DFT results

## 2H-tin(IV) sulfide, at 4.5 gigapascals
PBE+D3(BJ) results
remark: without LO-TO splitting
maximum zone-center phonon frequency (no LO-TO splitting): 341 cm⁻¹
expt.: SnS2 (P-3m1) at ambient pressure: highest zone-centre phonon 339 cm⁻¹ (single crystal, room-temperature far-infrared reflectivity)

## ReW3Se8 (P-6m2), [11-20] axis strained uniaxially by +1.6%
PBE+D3(BJ) results
magnetization M: 0.05 μB per atom

## ZrHf (Cmmm)
LDA (VWN) results
electronic DOS in a window of about ±0.2 eV centered on the Fermi energy: 1.659 states/eV per atom

## Co2Ag2AlAs (P3m1)
PBE results
remark: doubtful
largest local spin magnetic moment μ_spin: 0.193 Bohr magnetons

## Co2PAs (Pmc21), biaxially strained by -1.2% in the (001) plane
PBEsol results
computed bandgap: 0.00 eV

## Al2ScLaO6 (I-42m), at 1.5 gigapascals
HSE06+D3(BJ) results
computed lowest direct band-gap energy E_dir: 4.661 eV

## Cr5Te8 (P-3m1), biaxially strained by +1% in the (0001) plane
PBE results
magnetization M: 1.10 μB per atom
expt.: unstrained CrTe1.6 (alloy, C2/m): saturation moment per atom 0.9231 μB (saturation magnetization)

## SrCaSn2O6 (Fm-3m), at 7.5 GPa
PBEsol results
remark: doubtful
reciprocal of the direction-averaged inverse hole effective mass: 0.964 m₀

## In3Au2Ag (P3m1)
PET-OMat-S (machine-learned potential) results
remark: doubtful: it relaxed to a cell whose proportions differ from the given one's by over 8%
heat of formation: -0.04 eV atom⁻¹

## Ti2NbHfO8 (Cmm2), [100] axis strained uniaxially by -2%
PBEsol results
mean atomic volume: 11.1 Å³/atom

## B4P2AsSb (Pmm2)
MACE-MPA-0 (machine-learned potential) results
remark: without LO-TO splitting
maximum zone-center phonon frequency (no LO-TO splitting): 553 cm⁻¹

## cobalt diiodide, freestanding sheet
HSE06 results
largest local spin magnetic moment μ_spin: 1.277 Bohr magnetons

## Ge3Sn3N8 (P-6), -1.2% biaxial strain in the (0001) plane
HSE06@PBE results
computed bandgap: 1.85 eV

## Al2YLaO6 (I-42m), uniaxial ε_[100] = +1.6%, ε⊥ = 0
PBEsol results
average nearest-neighbor distance: 2.000 angstrom
minimum distance from Y to its nearest neighbors: 2.334 angstrom
longest Y–X distance (X = first-shell neighbor): 2.673 angstrom

## SnSi2O6 (C2), -2.4% biaxial (001) strain at constant perpendicular cell length
PBE results
average nearest-neighbor distance: 1.675 angstrom
minimum distance from O to its nearest neighbors: 1.636 angstrom
longest O–X distance (X = first-shell neighbor): 1.653 angstrom

## cubic perovskite strontium titanium oxide, [111] axis strained uniaxially by +2.25%
MACE-MPA-0 (machine-learned potential) results
mean atomic volume: 12.4 Å³/atom
expt.: unstrained SrTiO3 (Pm-3m): volume 11.91 Å³/atom (diffraction)

## WMo2VS8 (P3m1)
PBE+D3(BJ) results
cell parameter a: 3.148 angstrom
c-axis lattice parameter: 23.91 angstrom
D_calc: 5.530 g/cm3
average nearest-neighbor distance: 2.386 angstrom
minimum distance from W to its nearest neighbors: 2.405 angstrom
longest W–X distance (X = first-shell neighbor): 2.406 angstrom

## Zr2VWSe8, sheet, +1.2% biaxial strain in its plane
PBE results
remark: not the ground state
electronic DOS in a window of about ±0.2 eV centered on the Fermi energy: 0.589 states/eV per atom
spin polarization around the Fermi energy: 37.95 %

## NaK2Cl3 (P-3m1), P3m1 chemical order, 17% hetero-pairs
SevenNet-l3i5 (machine-learned potential) results
mean atomic volume: 29.1 Å³/atom

## Pb5Se2Te3 (C2/m), biaxially strained by -0.5% in the (001) plane
LDA results
remark: doubtful: the gap is so narrow that the bands may be inverted
reciprocal of the direction-averaged inverse hole effective mass: 0.071 m₀

## zirconium titanate (P-4m2), at 3 gigapascals
PBEsol results
softest optical mode frequency at q = 0 (negative if unstable): -141.5 cm⁻¹

## HfTiCN (P4/mmm), biaxially strained by +1% in the (001) plane
LDA results
electronic DOS in a window of about ±0.2 eV centered on the Fermi energy: 0.282 states/eV per atom
avg. Fermi velocity vF: 6.851 10⁵ m/s
strain-induced change in total energy: 4.596 meV/atom
average in-plane stress (tensile positive): 6.984 GPa

## GeSb2Se2Te2 (I-4m2)
PET-OMAD-S (machine-learned potential) results
mean atomic volume: 28.5 Å³/atom

## NiAs-type chromium monotelluride
LDA results
remark: doubtful: it includes the strain energy of another functional's geometry
heat of formation: 0.26 eV atom⁻¹